DFT results

HSE06 predicts that FeZn3S4 (space group P-4m2) has a calculated direct band gap of 3.04 eV.

HSE06 gives RbClO3 (space group R3m) a calculated direct band gap of 6.88 eV.

HSE06 predicts that BaGeO4H2 (space group Fdd2) has a calculated direct band gap of 5.77 eV.

HSE06 gives Ce3N4 (space group R-3m) a calculated direct band gap of 2.30 eV.

r2SCAN+U gives K2CuCrF6 (space group Fm-3m) a calculated direct band gap of 1.25 eV.

HSE06 gives Ti2Mn2La2O11 (space group Cm) a calculated direct band gap of 2.11 eV.

r2SCANh gives scheelite WSrO4 (space group I4_1/a) a calculated direct band gap of 5.90 eV, a calculated fundamental gap including spin–orbit effects of 5.85 eV, a D_calc of 6.36 g cm⁻³ and an E_compound − E_competing phases of -123 meV/atom. When it is measured, the density is 6.35 g/cm³ (scheelite, calculated from X-ray cell).

HSE06 predicts that La4O6F2 (space group Cmm2) has a calculated direct band gap of 4.33 eV.

HSEsol predicts that NaCuZnS2 (space group P3m1) has a calculated direct band gap of 1.39 eV, a D_calc of 4.03 g cm⁻³ and an E_compound − E_competing phases of 9 meV/atom.

HSE06 gives KRe3O2N4 (space group Cm) a calculated direct band gap of 0.87 eV.

PBE0 predicts that K2CN2 (space group C2/m) has a calculated direct band gap of 5.23 eV and a D_calc of 2.15 g cm⁻³.

HSE06 predicts that SrIn2Se4 (space group Cccm) has a calculated direct band gap of 2.70 eV.

r²SCAN predicts that ScLiO2 (space group I4_1/amd) has a calculated direct band gap of 4.54 eV.

r2SCAN+U gives RuNi3Na2O8 (space group P-1) a calculated direct band gap of 0.72 eV.

r2SCAN+rVV10 gives Mn2ZnO4 (space group I4_1/amd) a calculated direct band gap of 1.26 eV. Experiment gives it a band gap of 1.7 eV (spinel, p-type).

HSE06 predicts that pyrophyllite dehydroxylate (Al2Si4O11) has a calculated direct band gap of 6.13 eV.

r²SCAN gives α-NaAlO2 (space group R-3m) a calculated direct band gap of 5.91 eV.

HSE06 predicts that HgAgSBr (space group Pmc2_1) has a calculated direct band gap of 2.73 eV.

r2SCAN+rVV10 gives KBF2(OH)2 (space group C2/c) a calculated direct band gap of 6.12 eV.

r2SCAN+rVV10 predicts that NaNi2F8 (space group P-1) has a calculated direct band gap of 0.37 eV.

PBE gives Ta2HfNiO8 (space group Cmm2) a calculated direct band gap of 1.60 eV.

HSE06 gives Sn2IrRhTa2 (space group I-42d) a calculated direct band gap of 1.67 eV.

HSE06 predicts that NbOI3 (space group P-42_1m) has a calculated direct band gap of 1.42 eV.

HSE06 gives V2ZnO6 (space group C2) a calculated direct band gap of 4.65 eV. In experiments on V2ZnO6 (C2/m), the smallest direct gap is 2.6 eV (powder, diffuse reflectance).

HSE06 predicts that Pd3K2S4 (space group Fddd) has a calculated direct band gap of 2.31 eV.

HSE06 predicts that SrSeF6 (space group Fm-3m) has a calculated direct band gap of 5.94 eV.

r²SCAN predicts that Lu2MoO10Se2 (space group P-1) has a calculated direct band gap of 3.43 eV.

HSE06 predicts that Pt2HgI6 (space group P-1) has a calculated direct band gap of 1.89 eV.

r²SCAN gives MoScF6 (space group P-6) a calculated direct band gap of 2.94 eV.

HSE06 gives Sc2GeF8 (space group Imm2) a calculated direct band gap of 5.81 eV.

HSE06 gives GaCaLiN2 (space group P2_1/c) a calculated direct band gap of 3.50 eV.

HSE06 gives Cu3O2H2F4 (space group P2_1/c) a calculated direct band gap of 4.12 eV.